When Cs3InO3 (cesium indium oxide) (space group C2/m) is calculated with DFT (r2SCAN), the volume is 25.4 Å³/atom.

When the Ho-Ni-Ir compound HoNiIr (space group Imma) is calculated with DFT (r2SCAN), the volume is 16.1 Å³/atom.

When In2SnTe (indium tin telluride) (space group Cmcm) is calculated with r2SCAN+rVV10, the volume is 29.0 Å³/atom.

We ran r2SCAN+D4 on TaRhTe4 (tantalum rhodium telluride) (space group Pmn21) and found that its volume is 26.9 Å³/atom.

Experimentally, Tl2SrO4 (Pnma) has a volume of 14.27 Å³/atom (diffraction). We ran DFT (r2SCAN) on Tl2SrO4 (thallium strontium oxide) (space group Pnma) and found that its volume is 14.5 Å³/atom.

When Ni2VTe3 (nickel vanadium telluride) (space group P21/m) is calculated with r2SCAN+rVV10, the volume is 22.0 Å³/atom.

When Cs3FeO3 (cesium iron oxide) (space group P21/c) is calculated with hybrid DFT (HSE06), the volume is 24.2 Å³/atom.

When Ba2SrMoO6 (barium strontium molybdenum oxide) (space group C2/m) is calculated with DFT (r2SCAN), the volume is 15.8 Å³/atom.

When Fe5Pd7 (space group P4/mmm) is calculated with DFT (r2SCAN), the volume is 13.9 Å³/atom.

We ran DFT (r2SCAN) on the Ca-Au-Ga compound Ca4Au3Ga (space group Pmm2) and found that its volume is 25.3 Å³/atom.

When K2Hg6Sn (space group P-3m1) is calculated with DFT (r2SCAN), the volume is 29.0 Å³/atom.

We ran DFT (r2SCAN) on Bi3MnNb12O36 (bismuth manganese niobium oxide) (space group P1) and found that its volume is 12.9 Å³/atom.

As measured, BaHf(BO3)2 (R3c) has a volume of 13.00 Å³/atom (295 K, diffraction). When BaHf(BO3)2 (space group R-3c) is calculated with DFT (PBEsol), the volume is 12.9 Å³/atom.

When the Fe-Co-Ga compound Fe3CoGa (space group R-3m) is calculated with r2SCAN+rVV10, the volume is 11.7 Å³/atom.

We ran PBE0 on Ba15SnO4F24 (space group Cm) and found that its volume is 21.6 Å³/atom.

We ran r2SCAN+rVV10 on CaAs2P (space group P-1) and found that its volume is 22.0 Å³/atom.

In experiments on Cs3Bi7Se12 (Cm), the volume is 33.29 Å³/atom (293 K, diffraction). We ran r2SCAN+rVV10 on Cs3Bi7Se12 (cesium bismuth selenide) (space group Cm) and found that its volume is 33.0 Å³/atom.

We ran r2SCAN+rVV10 on Ba5In2I2 (space group Cmce) and found that its volume is 43.7 Å³/atom.

We ran DFT (r2SCAN) on ZrTa3C4 (space group I4/mmm) and found that its volume is 11.5 Å³/atom.

We ran DFT (r2SCAN) on the Ca-Pt-Zn compound CaPt2Zn4 (space group P42/mnm) and found that its volume is 16.9 Å³/atom.

Measurements on La3SiBr3 (I4132) find a volume of 32.08 Å³/atom (diffraction). We ran DFT (r2SCAN) on La3SiBr3 (space group I4132) and found that its volume is 33.1 Å³/atom.

We ran hybrid DFT (HSE06) on Zr8Mo4O16(AsO4)(PO4)7 (space group P1) and found that its volume is 16.0 Å³/atom.

When CaRuO4 (space group P-1) is calculated with DFT (r2SCAN), the volume is 12.8 Å³/atom.

We ran DFT (r2SCAN) on Hf2CuGe2 (hafnium copper germanide) (space group P4/mbm) and found that its volume is 16.9 Å³/atom.